Calculated properties

In5As2Sb3 in Cm, Se substituting for Sb (site 2 of 3), 1 in 9 | r2SCAN+rVV10 (remark: doubtful) | energy of substitution -0.52 eV
Cs2InF5 in P4/mmm, Sr substituting for Cs, 1 in 8 | r2SCAN+D4 | energy of substitution 0.07 eV
MgCdHgS3 in Cm, monoclinic, neutral antisite Cd on the Mg sublattice (Cd_{Mg}) (site 2 of 2), 24-atom cell | HSE06 | theoretical largest energy gap near the Fermi level 1.910 eV | theoretical E_LUMO − E_HOMO 1.910 eV
2H-NbS2, I-on-S substitution (I_{S}), 1 in 16 | BEEF-vdW | energy of substitution 0.13 eV
LaZnSi (11-20) surface in P63/mmc, hexagonal, 4.2 Å film | BLYP (remark: doubtful: it includes the strain energy of another functional's geometry) | surface energy 0.99 J/m2
RhPtAl2 in Cmmm, orthorhombic, neutral missing Al atom (v_{Al}), 32-atom cell | SCAN+rVV10 | near-Fermi-level density of states (DOS, window half-width ≈ 0.4 eV) 0.270 states/eV per atom
SiBiTe3 in P-31m, trigonal | SevenNet-0+D3(BJ) (machine-learned potential) | c44 1.06 GPa | Hill-averaged Poisson ratio 0.384
orthorhombic ZnSnN2 in Pna21, orthorhombic | PET-OMat-S (machine-learned potential) | V/N 13.9 A^3/atom
YGa2 in P6/mmm, hexagonal | BEEF-vdW | V/N 21.2 A^3/atom [observed: volume 21.05 Å³/atom (diffraction)]
La3Rh2CuIn3 in P31m | r2SCAN | near-Fermi-level density of states (DOS, window half-width ≈ 0.4 eV) 0.633 states/eV per atom
Mg14InGa in P4/mmm, tetragonal, neutral missing Mg atom (v_{Mg}) (site 3 of 5), 64-atom cell, from the pure elements | LDA (remark: doubtful: it includes the strain energy of another functional's geometry) | energy of formation 0.62 eV
β-InSe in P63/mmc, C substituting for Se, 1 in 16 | r2SCAN+D3(BJ)-ATM (remark: doubtful: it includes the strain energy of another functional's geometry) | energy of substitution 5.08 eV